DFT results

DFT-r2SCAN gives Ga3Al3P5As in P3m1 a computed band gap of 1.61 eV.
HSEsol+SOC predicts that Cu4SnPbTe6 in Cm has a computed band gap of 0.00 eV.
evGW@r2SCAN predicts that tetragonal scheelite BiVO4 in I4_1/a (biaxial ε_∥ = +1%, (001) plane) has a computed band gap of 4.09 eV.
HISS gives Al3Rh3NiPd2Zn3 in Imm2 a computed band gap of 0.00 eV.
DFT-HSE06 gives wurtz-stannite MgCu2SiS4 (biaxial ε_∥ = -3.6%, (010) plane) a computed band gap of 3.15 eV. When unstrained MgCu2SiS4 (orthorhombic, Pmn21) is measured, the band gap is 3.2 eV.
DFT-HSE06 predicts that Ir3Au in Cmmm (on the lattice of Pt3Au) has a computed band gap of 0.00 eV.
DFT-HSE06 gives Rb4SSe in P4/mmm a computed band gap of 2.77 eV.
r2SCAN+SOC gives Ta2Se3 in P21/m a computed band gap of 0.00 eV.
DD-RSH-CAM gives B4P3N in Imm2 ((010) in-plane biaxial strain of +3%, no out-of-plane cell relaxation) a computed band gap of 0.92 eV.
r2SCAN-L predicts that CoNiCuSn2 in P3m1 (+2% biaxial strain in the (11-20) plane) has a computed band gap of 0.00 eV.
DD-r2SCANH gives ScCd3AlO6 in R3m (lattice fixed to that of ScZn3AlO6) a computed band gap of 3.41 eV.
DFT-HSE06 predicts that BAs in R-3m has a computed band gap of 0.96 eV. Measurements on BAs (zincblende, F-43m) find a band gap of 1.83 eV (single crystal, UV-Vis transmission).
HSEsol gives CaMg5As4 in P-3m1 a computed band gap of 1.63 eV.
DD-RSH-CAM predicts that Sr2AgAuO4 in C2/m (-0.5% biaxial strain in the (100) plane) has a computed band gap of 2.16 eV.
DD-r2SCANH predicts that BaAgO4 in P-1 has a computed band gap of 2.50 eV.
DFT-HSE06 predicts that Sr2AgO4 in I4/mmm has a computed band gap of 0.00 eV.